DFT results

Compound & Space group & Case & lab value & Method & Result \\
\hline
BCTa$_4$ & #97 & - & - & PET-OMAD-S (machine-learned potential) & atomic volume 13.0 Å3/atom \\
YFe$_4$Al$_8$ intermetallic & #139 & (001) plane strained biaxially by +1.6% & - & DFT (PBEsol) & atomic volume 14.6 Å3/atom \\
LiCuVO4 & Imma & -4.5% biaxial strain in the (010) plane, other dimensions held & unstrained LiCuVO4 (orthorhombically distorted inverse spinel, Imma): ordered moment = 0.31 μB (single crystal, for Cu, elastic neutron diffraction) & DFT (PBEsol) & max. atomic spin moment m$_s$ 0.597 μB; total energy per atom referenced to zero strain 37.80 meV/atom \\
Pb$_2$ZrTiO$_6$ (lead zirconium titanium oxide) & #25 & (010) plane strained biaxially by +1.5% & - & DFT (PBEsol) & total energy per atom referenced to zero strain 3.468 meV/atom; avg. in-plane stress (+ = tension) 2.624 GPa \\